Simulation summary

Formula & Space group & System & Theory & Remark & Result & experimental value \\
\hline
CaZnO2 & I41/amd & - & GW (G₀W₀@PBEsol) & - & calculated minimum direct band gap 4.613 eV & - \\
LiCaFeF6 & P-31c & - & DFT-r2SCAN & - & net magnetization 0.56 μB/atom & - \\
intermetallic Mn$_{3}$Fe$_{5}$ & Cmm2, No. 35 & under 12 GPa pressure & MEAM (force field) & - & mean atomic volume 11.2 Å³/atom & - \\
4H-Ag & P6$_{3}$/mmc, No. 194 & - & rSCAN & - & electronic density of states near the Fermi level (within about 0.2 eV) 0.264 states/eV per atom; ⟨v$_{F}$⟩ 14.35 10⁵ m/s & - \\
Ge$_{3}$SiC$_{2}$ & P3m1, No. 156 & - & rev-vdW-DF2 & - & heat of formation 0.34 eV/atom & - \\
Sr$_{2}$HfZrO$_{6}$ (strontium hafnium zirconium oxide) & Pmm2, No. 25 & - & MACE-MPA-0 (machine-learned potential) & without LO-TO splitting & ω$_{max}$(Γ) 780 cm^-1 & - \\
ScPb$_{2}$BiO$_{6}$ (scandium lead bismuth oxide) & Pmm2, No. 25 & - & DFT-PBEsol & - & mean atomic volume 14.5 Å³/atom & - \\
Ba & Im$\bar{3}$m, No. 229 & - & DFT (LDA) & - & incompressibility 12 GPa & bulk modulus = 9.3 GPa (quoted experiment) \\
La$_{2}$NCl$_{3}$ & Ibam, No. 72 & - & HSE06@PBE & - & calculated minimum direct band gap 4.697 eV & - \\
CoNiO$_{2}$ (cobalt nickel oxide) & P2/m, No. 10 & (001) biaxial strain, ε = +2.4% & DFT (LDA) & - & net magnetization 0.00 μB/atom & - \\
intermetallic SrPdGa$_{3}$ & Cmcm, No. 63 & under uniaxial strain of +1% in the [100] direction & SevenNet-l3i5 (machine-learned potential) & doubtful: it relaxed to a cell whose proportions differ from the given one's by over 8% & energy difference ΔE with respect to the unstrained lattice 0.185 meV/atom; uniaxial normal stress (compression negative) 0.287 GPa & - \\
simple cubic Sn & - & - & PBE+SOC & - & electronic density of states near the Fermi level (within about 0.4 eV) 0.561 states/eV per atom & - \\
ZrTiGe$_{2}$ (zirconium titanium germanide) & Amm2, No. 38 & (001) biaxial strain, ε = +1% & PET-MAD-S 1.6 (machine-learned potential) & - & energy difference ΔE with respect to the unstrained lattice 2.487 meV/atom; avg. in-plane stress (+ = tension) 2.244 GPa & - \\
GaB$_{2}$N$_{2}$P & P3m1, No. 156 & - & DFT-PBEsol & - & heat of formation -0.37 eV/atom & - \\
Ge3Si13 & Cm & -1.6% biaxial strain in the (001) plane & DFT-PBE & - & mean atomic volume 20.6 Å³/atom & - \\
MgZnSi2O6 & Pmc21 & - & SevenNet-l3i5+D3(BJ) (machine-learned potential) & - & incompressibility 256 GPa & - \\
In$_{4}$Ga$_{2}$Se$_{5}$S & - & 2D slab, biaxially strained in plane by +1.5% & PBE+D3 & - & average electron effective mass 0.18 m_0 & - \\
intermetallic EuAg$_{5}$ & P6/mmm, No. 191 & - & DFT-PBE & - & cell parameter a 5.671 Å; c-axis lattice parameter 4.694 Å; density 8.780 g cm⁻³; avg. NN distance r$_{NN}$ 2.917 Å; shortest Eu–neighbor distance in the first coordination shell 3.274 Å; longest Eu–neighbour distance in the first coordination sphere 3.681 Å & a = 5.62, c = 4.644 Å (CaCu5 type, powder) \\
full-Heusler Co$_{2}$MnSi & - & - & DFT-r2SCAN & - & wavenumber of the lowest-lying optical phonon at the Brillouin zone centre (negative if imaginary) 275.6 cm^-1 & - \\
Ta$_{2}$VC$_{3}$ (tantalum vanadium carbide) & P$\bar{3}$m1, No. 164 & -2.4% strain along [0001], no Poisson relaxation & DFT-PBEsol & - & electronic density of states near the Fermi level (within about 0.2 eV) 0.398 states/eV per atom & - \\
intermetallic CaIn$_{2}$ & Fd$\bar{3}$m, No. 227 & - & DFT (LDA) & - & electronic density of states near the Fermi level (within about 0.2 eV) 0.501 states/eV per atom & - \\
w-AlN & - & - & DFT-r2SCAN & - & wavenumber of the lowest-lying optical phonon at the Brillouin zone centre (negative if imaginary) 250.3 cm^-1 & - \\
GeSiO$_{4}$ & C2, No. 5 & under 4 GPa pressure & PW91 & - & average electron effective mass 0.54 m_0 & - \\
PtPdSi$_{2}$ (platinum palladium silicide) & P2$_{1}$/m, No. 11 & - & DFT-PBEsol & - & electronic density of states near the Fermi level (within about 0.2 eV) 0.249 states/eV per atom & - \\